## NbPt6Sn (P4/mmm, No. 123)
MACE-MPA-0 (machine-learned potential) results
remark: without LO-TO splitting
highest-frequency Γ mode without LO–TO splitting: 199 cm⁻¹

## MgTiAuZn (F-43m, No. 216), lattice parameters set to MgZrAuZn values
PBEsol results
remark: without LO-TO splitting
highest-frequency Γ mode without LO–TO splitting: 232 cm⁻¹

## NbRu5 (Cmmm, No. 65), lattice parameters set to NbNi5 values
r²SCAN results
remark: without LO-TO splitting
highest-frequency Γ mode without LO–TO splitting: 354 cm⁻¹

## PtZnF6 (R-3, No. 148), lattice parameters set to PtHgF6 values
r²SCAN results
remark: without LO-TO splitting
highest-frequency Γ mode without LO–TO splitting: 595 cm⁻¹

## PbCd2SSe2 (P3m1, No. 156)
PBEsol results
remark: without LO-TO splitting
highest-frequency Γ mode without LO–TO splitting: 214 cm⁻¹

## tungsten thiotetrachloride (WSCl4) (P-1, No. 2)
PET-MAD-S 1.6+D3(BJ) (machine-learned potential) results
remark: without LO-TO splitting
highest-frequency Γ mode without LO–TO splitting: 570 cm⁻¹

## Ti2Sn2Te3SSe4 (P1), +1.2% shear strain between [010] and [001]
HSE06 results
remark: without LO-TO splitting
highest-frequency Γ mode without LO–TO splitting: 412 cm⁻¹

## YAg (Cmcm)
PET-OMAD-S (machine-learned potential) results
remark: without LO-TO splitting
highest-frequency Γ mode without LO–TO splitting: 153 cm⁻¹

## PbZn3TeSe3 (Pm, No. 6)
r²SCAN results
remark: without LO-TO splitting
highest-frequency Γ mode without LO–TO splitting: 221 cm⁻¹

## FrNa2AsS4 (I-42m, No. 121), biaxial ε_∥ = +1.5%, (100) plane
PBEsol results
remark: without LO-TO splitting
highest-frequency Γ mode without LO–TO splitting: 395 cm⁻¹

## NaAg3TiSe4 (P-43m, No. 215)
PBEsol results
remark: without LO-TO splitting
highest-frequency Γ mode without LO–TO splitting: 308 cm⁻¹

## Mg3NSb (Pm-3m), at 4 GPa
r²SCAN results
remark: without LO-TO splitting
highest-frequency Γ mode without LO–TO splitting: 503 cm⁻¹

## BeCd2Te3 (P3m1, No. 156), +2.4% (0001) biaxial strain, out-of-plane dimension fixed
r²SCAN results
remark: without LO-TO splitting
highest-frequency Γ mode without LO–TO splitting: 462 cm⁻¹

## MgCdO2 (R3m)
MACE-MPA-0 (machine-learned potential) results
remark: without LO-TO splitting
highest-frequency Γ mode without LO–TO splitting: 532 cm⁻¹

## MgGeP2 (P-4m2)
PET-OMat-S (machine-learned potential) results
remark: without LO-TO splitting
highest-frequency Γ mode without LO–TO splitting: 371 cm⁻¹

## Nb2PdSi2 (Immm), +0.75% uniaxial strain along [100]
HSE06 results
remark: without LO-TO splitting
highest-frequency Γ mode without LO–TO splitting: 493 cm⁻¹

## MgCd4SeTe4 (Imm2, No. 44)
r²SCAN results
remark: without LO-TO splitting
highest-frequency Γ mode without LO–TO splitting: 274 cm⁻¹

## ferroelectric orthorhombic hafnium oxide, uniaxial strain ε = -1.5% along [001]
r²SCAN results
remark: without LO-TO splitting
highest-frequency Γ mode without LO–TO splitting: 754 cm⁻¹
measured: unstrained HfO2 (P21/c): highest zone-centre phonon 773 cm⁻¹ (Raman scattering)

## rock salt zinc oxide, uniaxial strain ε = +1% along [001]
AM05 results
remark: without LO-TO splitting
highest-frequency Γ mode without LO–TO splitting: 271 cm⁻¹
measured: unstrained ZnO (P63mc): highest zone-centre phonon 551.7 cm⁻¹ (single crystal, 10 K, inelastic neutron scattering)

## K2BaCdBiSb (I212121, No. 24)
SevenNet-l3i5 (machine-learned potential) results
remark: without LO-TO splitting
highest-frequency Γ mode without LO–TO splitting: 110 cm⁻¹

## HfFeIrTl (F-43m, No. 216)
r²SCAN results
remark: without LO-TO splitting
highest-frequency Γ mode without LO–TO splitting: 200 cm⁻¹

## TaPd5 (Cmmm), +2.4% biaxial strain in the (010) plane, other dimensions held
PBEsol results
remark: without LO-TO splitting
highest-frequency Γ mode without LO–TO splitting: 198 cm⁻¹

## AuMg2GaO4 (I-42m, No. 121)
MACE-MPA-0 (machine-learned potential) results
remark: without LO-TO splitting
highest-frequency Γ mode without LO–TO splitting: 579 cm⁻¹

## lonsdaleite silicon, uniaxially strained by +1% along [0001], zero transverse strain
PET-MAD-S 1.6 (machine-learned potential) results
remark: without LO-TO splitting
highest-frequency Γ mode without LO–TO splitting: 503 cm⁻¹
measured: unstrained Si (4-layer polytype, P63/mmc): highest zone-centre phonon 516 cm⁻¹ (powder, Raman at room temperature)

## NaAl2S3I (Cm, No. 8)
PBEsol results
remark: without LO-TO splitting
highest-frequency Γ mode without LO–TO splitting: 478 cm⁻¹

## Cd2Ge2AsP3 (C2, No. 5), uniaxial strain ε = +1% along [100]
PET-OMat-S (machine-learned potential) results
remark: without LO-TO splitting
highest-frequency Γ mode without LO–TO splitting: 349 cm⁻¹

## Ru3Pt2Ni (P4/mmm), +1.5% biaxial strain in the (100) plane
PBEsol results
remark: without LO-TO splitting
highest-frequency Γ mode without LO–TO splitting: 236 cm⁻¹

## Ti2PtPd (P4/mmm, No. 123)
EAM (force field) results
remark: without LO-TO splitting
highest-frequency Γ mode without LO–TO splitting: 273 cm⁻¹

## Cs2AgCl (R3m)
MACE-MPA-0 (machine-learned potential) results
remark: without LO-TO splitting
highest-frequency Γ mode without LO–TO splitting: 89 cm⁻¹

## CuF3 (P6322), -3% biaxial strain in the (10-10) plane
r²SCAN results
remark: without LO-TO splitting
highest-frequency Γ mode without LO–TO splitting: 558 cm⁻¹

## K2H6SiO6 (R-3, No. 148)
MACE-MPA-0 (machine-learned potential) results
remark: without LO-TO splitting
highest-frequency Γ mode without LO–TO splitting: 3507 cm⁻¹

## Ba6SSe3Te2 (C2/m, No. 12)
r²SCAN results
remark: without LO-TO splitting
highest-frequency Γ mode without LO–TO splitting: 165 cm⁻¹